DFT results

Compound, Space group, System, Theory, Remark, Volume [Å³/atom], lab value
HfZrSn2S8, P3m1, +0.8% equibiaxial strain in (0001), PET-OMAD-S+D3(BJ) (machine-learned potential), -, 21, -
PbSrTi2O6, Amm2, -, PBE, -, 13, -
orthorhombic perovskite ScAlO3, -, +2.4% equibiaxial strain in (001), rigid-ion Morse (force field), -, 10, "unstrained ScAlO3 (Pnma): volume = 9.30 Å³/atom (293 K, diffraction)"
MoV4C5, R-3m, at 8 GPa, GFN1-xTB (tight binding), -, 9, -
Fe2PdMn, P3m1, -1% equibiaxial strain in (0001), rVV10, not the ground state; doubtful, 12, -
FeNiHf2O6, R3, +1.5% equibiaxial strain in (0001), SevenNet-0 (machine-learned potential), -, 12, -
ZrSnS2Se2, Cm, +1.2% equibiaxial strain in (100), PBE+D3(BJ), -, 24, -
EuCo3Ga2, P6/mmm, -, PBE+U, -, 16, -
Hf5SiN8, R-3m, at 10 GPa, PBEsol, -, 12, -
TaNbMoP3, Amm2, -, PET-OMat-S (machine-learned potential), -, 16, -
cubic SrTiO3, -, -3% equibiaxial strain in (111), r2SCAN, -, 11, unstrained SrTiO3 (Pm-3m): volume = 11.85 Å³/atom (diffraction)
ScLuF6, P2/m, -, PBEsol, doubtful, 13, -
YSc3InN5, R3m, -, PBEsol, -, 12, -
H2Sb2TiO6, P-3m1, -, MACE-MPA-0+D3(BJ) (machine-learned potential), -, 15, -
WSSe, P-6m2, -, PBE+D3(BJ), -, 19, -
In2NP, R-3m, -, PBEsol, -, 16, -
Cd4Se3Te, Cm, -, bond-order (force field), -, 29, -
NaFeF3, Cmcm, -, MACE-MPA-0 (machine-learned potential), doubtful: it relaxed to a cell whose proportions differ from the given one's by over 8%, 13, "volume = 11.95 Å³/atom (300 K, diffraction)"
Ru4GeSi3, R3, +3% biaxial strain in the (0001) plane, PET-OMAD-S+D3(BJ) (machine-learned potential), -, 13, -
MgCdZnO3, P3m1, -, PBE, -, 14, -
CuAl3, R-3m, +0.5% equibiaxial strain in (11-20), EAM (force field), -, 14, -
Pb2STe, R-3m, -, PBEsol, -, 29, -
Nb4AlN5, C2/m, -1% equibiaxial strain in (100), PBE, -, 10, -
Ba2NCl, R-3m, -, PET-OMAD-S (machine-learned potential), -, 27, -
Ga6N5P, P3m1, -, GFN1-xTB (tight binding), -, 15, -
TiO2, Fd-3m, -2.4% strain applied along the [001] axis, Buckingham (force field), -, 25, "unstrained TiO2 (P42/mnm): volume = 10.39 Å³/atom (300 K, diffraction)"
Sr2RuBiO6, Fm-3m, -, PET-OMat-S (machine-learned potential), not the ground state, 15, -
Ti2TaNb2N5, C2/m, +1% equibiaxial strain in (010), PBEsol, -, 10, -
Sc4Ir7Co, C2/m, +0.8% strain applied along the [001] axis, MACE-MPA-0 (machine-learned potential), -, 16, -
cubic InP, F-43m, -1% strain applied along the [110] axis, r²SCAN+D3(BJ), -, 25, unstrained InP (F-43m): volume = 25.27 Å³/atom (diffraction)
InCu3O2, R-3m, at 5 GPa, PBEsol, -, 14, -
Ge2InSbTe5, P-3m1, "P-3m1-type order, 33% pairs of dissimilar atoms", LDA, -, 28, -